DFT results

scandium tantalum oxide ScTaO4 (space group Cmc2_1, orthorhombic) by SevenNet-l3i5 (machine-learned potential) (remark: without LO-TO splitting) => top optical phonon 957 cm-1
titanium chromium nitride TiCrN (space group P4/nmm, tetragonal) by DFT (r2SCAN) => volume 10 Å³/atom
BaTiNb2O8 (space group P-3m1), +1.5% uniaxial strain along [11-20] by DFT (PBEsol) => lowest optical phonon at the zone centre (negative if imaginary) -42.43 cm⁻¹, mean electronic relative permittivity 4.222, long-wavelength refractive index (mean over directions) 2.055
Ca6SeS4 (space group C2/m, monoclinic) by MACE-MPA-0+D3(BJ) (machine-learned potential) => transverse speed of sound in a polycrystal 3.550 km/s, elastic Debye temperature 401.1 K
Hf3ZrC4 (space group P-6m2) by HSE12+SOC => calculated band gap 0.0 eV
MgCu2SiS4 (space group Pc, monoclinic) by PET-OMat-S (machine-learned potential) => energy of formation -0.7 eV/atom
Ti2HfSb (space group P4/mmm) by MACE-MPA-0 (machine-learned potential) => lowest optical phonon at the zone centre (negative if imaginary) 97.17 cm⁻¹
Ti6PtPd intermetallic (space group Pm-3, cubic) by rev-vdW-DF2 => volume 16 Å³/atom
MnAl intermetallic (space group Pm-3m, cubic), +2% biaxial strain in the (111) plane by hybrid DFT (HSE06) => lowest optical phonon at the zone centre (negative if imaginary) 258.7 cm⁻¹
indium iron fluoride InFeF6 (space group P-1, triclinic) by DFT (PBEsol) => energy of formation -2.3 eV/atom
Sc4PdNi2Cu intermetallic (space group R-3m, rhombohedral) by DFT (PBEsol) => lowest optical phonon at the zone centre (negative if imaginary) 75.36 cm⁻¹
ordered Hf0.5Zr0.5B (space group P4/mmm, tetragonal) by DFT (r2SCAN) => calculated band gap 0.0 eV
Al2CO (space group R-3m), +3% biaxial strain in the (11-20) plane by vdW-DF => energy relative to the unstrained cell 20.07 meV/atom, mean in-plane stress, positive in tension 9.499 GPa
rock salt CaSe (space group Fm-3m, cubic), +1% uniaxial strain along [111] by optB88-vdW => calculated band gap 2.3 eV; vs experiment: unstrained CaSe (Fm-3m): band gap = 3.85 eV
Cu2LuLaO2Se2 (space group P4mm, tetragonal), -2% biaxial strain in the (100) plane by DFT (r2SCAN) => lattice constant c 8.598 Å, density 7.938 g/cm³, mean distance to the nearest neighbour 2.350 Å, shortest distance from Lu to its first shell of neighbours 2.179 Å, longest distance from Lu to its first shell of neighbours 2.222 Å, strain normal to the (100) plane 1.273 %
Mg4SeTe3 (space group R3m) by DFT (r2SCAN) => volume 32 Å³/atom
ordered CsCd0.5Zn0.5F3 (space group Fm-3m, cubic) by GAM => bulk modulus 59 GPa
Al5GaPAs5 (space group P3m1, trigonal) by hybrid DFT (HSE06) => energy of formation -0.6 eV/atom
RbKCl2 (space group Fm-3m) by DFT (r2SCAN) => hole mass (harmonic mean over directions) 1.473 m_e
Tl4As3Bi (space group P-43m, cubic) by MACE-MPA-0 (machine-learned potential) => volume 34 Å³/atom
chalcopyrite MgGeP2, +0.8% uniaxial strain along [001] by DFT (r2SCAN) => mean transverse strain -0.284 %
Pd2GeO6 (space group C2/m) by LDA+U => hole mass (harmonic mean over directions) 2.142 m_e
barium silver gold sulfide BaAgAuS2 (space group Cmme, orthorhombic) by DFT-LDA (remark: doubtful: it includes the strain energy of another functional's geometry) => energy of formation -0.9 eV/atom
LaIr3Rh2 intermetallic (space group P6/mmm, hexagonal) by hybrid DFT (HSE06) => density of states within about 0.2 eV of the Fermi level 0.870 states/eV per atom